Simulation summary

[DFT (LDA)] magnesium oxide: volume per atom = 9 Å^3/atom; vs measured: volume = 9.34 Å³/atom (300 K, diffraction)
[rVV10] ordered Ge0.5Sn0.5O [P4mm, tetragonal]: volume per atom = 17 Å^3/atom